C10H16Br6In2P2 (Pm): theory against experiment

Volume
- lab: 16.33 Å³/atom (120 K, diffraction)
- calculated, r²SCAN+rVV10: 16.1 Å³/atom